Task: estimate the PBE result for rock salt MgS(0 0 1) surface (Fm-3m) (d_slab = 10.4 Å).
Answer: electron affinity 2.70 eV

Q: What does HSE06@PBE give for corundum-type In2O3(0001) surface (R-3c) (d_slab = 7.4 Å)?
A: The electron affinity is 4.83 eV.
In experiments on In2O3 (Ia-3), the electron affinity is 4.3 eV.

Task: estimate the LDA result for a two-dimensional (2D) nanosheet of orthorhombic GeS (Pnma) (4L).
Answer: electron affinity 3.89 eV
Experimentally, GeS (Pnma) has an electron affinity of 4.11 eV (photoemission ionisation energy minus band gap).

Task: estimate the PBE result for the (10-10) face of sodium barium phosphide (NaBaP) (P-62m) (d_slab = 13.6 Å).
Answer: electron affinity 1.78 eV

Q: What does PBE give for the (11-20) surface of InAlAsSb (R3m) (6.5 Å film)?
A: The electron affinity is 4.69 eV.

Q: What does r²SCAN+D3(BJ) give for a two-dimensional (2D) nanosheet of W2Mo3S3Se7 (Cm) (1 ML) (remark: doubtful)?
A: The electron affinity is 4.02 eV.

Q: What does r2SCAN give for a (0001)-cut slab of aluminum oxide (Al2O3) (thickness ≈ 9 Å)?
A: The electron affinity is 1.33 eV.

Q: What does PBE0@PBE give for zinc blende AlN(1 1 0) surface (d_slab = 12.4 Å)?
A: The electron affinity is 2.35 eV.
In the lab, AlN (phase not stated) shows an electron affinity of 1.9 eV (clean surface, approximate).

Q: What does PBEsol give for a (001)-cut slab of osmium selenide (OsSe2) (thickness ≈ 9 Å)?
A: The electron affinity is 4.57 eV.

Task: estimate the PBE+D3(BJ) result for a two-dimensional (2D) nanosheet of ordered W0.5Mo0.5Se2 (Pmmn) (1 ML).
Answer: electron affinity 3.66 eV

Task: estimate the revTPSS result for ordered In0.75Al0.25As(0 1 0) surface (Cm) (d_slab = 10.5 Å).
Answer: electron affinity 4.21 eV

Task: estimate the HSE06@PBE result for a two-dimensional (2D) nanosheet of 3R-MoS2 (3L) (remark: doubtful).
Answer: electron affinity 3.82 eV
In experiments on MoS2 (P63/mmc), the electron affinity is 4 eV.